DFT results

## Cu3Nb2O8 (P-1), Cr substituting for Cu (site 1 of 2), 1 in 6
HSE results
remark: not the ground state; doubtful
calculated widest DOS gap near the Fermi level E_F: 1.680 eV
observed: Cu3Nb2O8 (P-1): band gap = 2.5 eV (film, 145 nm, 295 K, UV-vis absorption edge)

## Sc2Pd2Sn(100) (P4/mbm, #127), 11.2 Å film
MS1 results
work function φ: 3.33 eV

## Al7BSb8 (Imm2, #44)
LDA results
directionally averaged hole effective mass (harmonic mean): 0.273 m0

## TiTa3Co7Cu (P3m1), Ni substituting for Co (next to 6 Co), 1 in 21
GGA-PBEsol results
density of states within about 0.4 eV of the Fermi energy: 1.349 states/eV per atom
near-E_F spin polarization: -8.32 %
cell spin magnetic moment: 5.433 μB
largest atomic spin magnetic moment: 0.776 μB

## Cd3SnSe4 (I-42m), Pb substituting for Sn, 1 in 4
HSE results
substitution energy E_sub: -0.56 eV

## Bi2PoSe2 (R3m, #160), 2D form, 1 layer
r²SCAN+rVV10 results
remark: doubtful
E_vac − E_CBM: 5.11 eV

## Sc3AlO6 (Cmc21)
MACE-MPA-0 (machine-learned potential) results
Voigt–Reuss–Hill shear modulus: 35.73 GPa
Young's modulus (Voigt–Reuss–Hill average): 99.45 GPa
Poisson's ratio (Voigt–Reuss–Hill average): 0.392

## Sc2CrH6 (Fm-3m, #225)
GGA-PBEsol results
average volume per atom: 7.6 A^3/atom

## W4STe7 (P3m1, #156)
r²SCAN+rVV10 results
a: 3.487 Å
c-axis length: 28.02 Å

## Ag2SnSe3 (Cmc21), (010) surface, 3.7 Å film
HLE16 results
E_vac − E_CBM: 5.14 eV

## Rb2ZrBr6, (111)-cut slab, about 12 Å thick (on the ordered crystal's own axes), with Cs for the outermost Rb
GGA-PBEsol results
⟨d_NN⟩: 2.855 Å
separation of the outermost nuclei along the surface normal: 9.168 Å
substituent–host nearest-neighbor distance in the film: 3.651 Å

## CaAuP (P63/mmc, #194), substitutional antimony on the phosphorus site, 1 in 8
GGA-PBEsol results
calculated ε(lowest unoccupied) − ε(highest occupied): 0.000 eV

## Ba4Cu4TeSSe4 (P-1)
r²SCAN results
heat of formation: -1.29 eV/atom

## 4H(a)-TaSe2, 2D form, 4 layers
rev-vdW-DF2 results
density of states within about 0.2 eV of the Fermi energy: 0.809 states/eV per atom

## Na2Li2HfO4 (C2/m)
r²SCAN results
closest atom–atom distance: 1.916 Å

## LiUN2 (I41/amd), B substituting for N, 1 in 16
SevenNet-0 (machine-learned potential) results
substitution energy E_sub: 4.29 eV

## Sc3ZrPd2 (P4/mmm), (101) surface, 12.6 Å film
PET-OMat-S (machine-learned potential) results
surface formation energy: 1.36 J m⁻²

## Ca2ZnCu11Ge4 (I4/mmm, #139)
N12 results
density of states within about 0.4 eV of the Fermi energy: 0.298 states/eV per atom

## MnRh3Pt (P21/m)
BEEF-vdW results
remark: not the ground state; doubtful: it includes the strain energy of another functional's geometry
heat of formation: -0.09 eV/atom

## SrRuZnP (P4/nmm), (101) surface, 11.1 Å film
r²SCAN+D3(BJ)-ATM results
density of states within about 0.2 eV of the Fermi energy: 0.428 states/eV per atom

## Sc4As3S (Cmmm)
r²SCAN results
density of states within about 0.4 eV of the Fermi energy: 0.260 states/eV per atom

## VRu4Si3 (P4/mmm, #123)
GGA-PBEsol results
average volume per atom: 12.5 A^3/atom

## ReTe2 (P-1), sheet, 2 layers
rVV10 results
directionally averaged hole effective mass (harmonic mean): 1.239 m0

## SrPt4Ga2(001) (P42/mnm, #136), 6.0 Å film
r²SCAN+SOC results
work function φ: 4.18 eV